## Pb₃Ge₂S₃Se₂ (space group R3m, rhombohedral), on the lattice of Pb3Sn2S3Se2
r2SCANh+SOC results
remark: doubtful: the cells may differ in a second way, such as a distortion that only some of them made, so their differences needn't come from the stated change
calculated smallest valence-to-conduction band gap at the same k-point: 1.096 eV

## YScO3 (space group P63/mmc)
DSH results
calculated smallest valence-to-conduction band gap at the same k-point: 6.465 eV

## ordered In₀.₅Al₀.₅N (space group R-3m, rhombohedral), at 10 GPa
PBEsol results
calculated smallest valence-to-conduction band gap at the same k-point: 2.548 eV
experiment: In0.5Al0.5N (alloy, wurtzite, P63mc): optical gap = 2.56 eV (film, sputtered on sapphire, degenerate n-type 10^20-10^21 cm-3, Burstein-Moss shifted)

## Cs₂SeI₄ (space group I4/mmm, tetragonal), +2.4% biaxial strain in the (001) plane, other dimensions held
r2SCAN results
calculated smallest valence-to-conduction band gap at the same k-point: 1.869 eV

## magnesium zinc oxide MgZn₂O₃ (space group I-4m2, tetragonal), at 10 GPa
r2SCAN results
calculated smallest valence-to-conduction band gap at the same k-point: 2.110 eV
experiment: MgZn2O3 (alloy, P63mc): band gap = 3.99 eV (film, optical transmission)

## sodium barium strontium phosphide Na₂BaSrP₂ (space group P-4m2, tetragonal)
HISS results
calculated smallest valence-to-conduction band gap at the same k-point: 2.349 eV
reciprocal of the direction-averaged inverse hole effective mass: 1.149 m₀
G_H: 15.89 GPa
Hill Young's modulus E_H: 41.14 GPa
elastic tensor component C11: 54.75 GPa
elastic tensor component C12: 28.39 GPa

## AlCu₂BSe₄ (space group I-4, tetragonal)
WC results
calculated smallest valence-to-conduction band gap at the same k-point: 1.276 eV

## Cs2La2ZnCdS6 (space group Amm2)
r2SCAN results
calculated smallest valence-to-conduction band gap at the same k-point: 3.127 eV

## IrLaPoO₆ (space group P312, trigonal)
HSE06 results
calculated smallest valence-to-conduction band gap at the same k-point: 1.385 eV

## AuAsO₄ (space group C2/c, monoclinic)
HSE06 results
calculated smallest valence-to-conduction band gap at the same k-point: 3.723 eV

## KGaPo2 (space group I4/mcm)
r2SCAN results
calculated smallest valence-to-conduction band gap at the same k-point: 0.824 eV

## ZnSc₂GeN₄ (space group I-4, tetragonal), +1.6% biaxial strain in the (110) plane
HSE06 results
calculated smallest valence-to-conduction band gap at the same k-point: 4.043 eV

## MgAs₂O₆ (space group C2/m, monoclinic)
HSE06 results
calculated smallest valence-to-conduction band gap at the same k-point: 4.855 eV

## ordered Sn₀.₂₅Si₀.₇₅ (space group Pmmn, orthorhombic), -3% uniaxial strain along [010]
CAM-B3LYP results
calculated smallest valence-to-conduction band gap at the same k-point: 3.660 eV

## RhAsS (space group P2₁3, cubic)
TM results
calculated smallest valence-to-conduction band gap at the same k-point: 1.616 eV

## scheelite-type barium molybdate (space group I4₁/a, tetragonal), -0.75% biaxial strain in the (001) plane
TPSSh results
calculated smallest valence-to-conduction band gap at the same k-point: 5.127 eV
experiment: unstrained BaMoO4 (scheelite, I41/a): optical gap = 4.3 eV (powder, solid-state synthesis at 900 C, crystallite size 154 nm, UV-Vis absorption)

## strontium gold antimonide Sr₂AuSb (space group Amm2, orthorhombic)
MN12-SX results
calculated smallest valence-to-conduction band gap at the same k-point: 0.388 eV

## CdSiP2 (space group I-42d), -1% biaxial strain in the (100) plane
optB88-vdW results
calculated smallest valence-to-conduction band gap at the same k-point: 1.386 eV
experiment: unstrained CdSiP2 (chalcopyrite, I-42d): smallest direct gap = 2.71 eV (90 K, thermoreflectance)

## Sr2CdBiSb (space group Cmc21)
PBEsol results
calculated smallest valence-to-conduction band gap at the same k-point: 0.197 eV

## strontium tantalum niobium oxide Sr₂TaNbO₇ (space group Cm, monoclinic), -4.5% biaxial strain in the (001) plane, other dimensions held
HSE06 results
calculated smallest valence-to-conduction band gap at the same k-point: 5.955 eV

## hexagonal cadmium sulphide, at 1.5 GPa
DD-r2SCANH results
calculated smallest valence-to-conduction band gap at the same k-point: 2.620 eV
experiment: CdS (P63mc) at ambient pressure: band gap = 2.58 eV (at 1.3 K)

## hexagonal chromium disilicide, +3% uniaxial strain along [11-20]
HSE06 results
calculated smallest valence-to-conduction band gap at the same k-point: 1.534 eV
strain energy: 12.66 meV per atom
uniaxial stress (+ tensile, − compressive): 11.52 GPa
experiment: unstrained CrSi2 (P6222): smallest direct gap = 0.67 eV (optical absorption)

## rubidium yttrium scandium selenide Rb₂YScSe₄ (space group P2/m, monoclinic), +2.4% uniaxial strain along [001]
GW (G0W0 from PBEsol) results
calculated smallest valence-to-conduction band gap at the same k-point: 2.987 eV

## LiBeP (space group R-3m)
evGW@r2SCAN results
calculated smallest valence-to-conduction band gap at the same k-point: 3.503 eV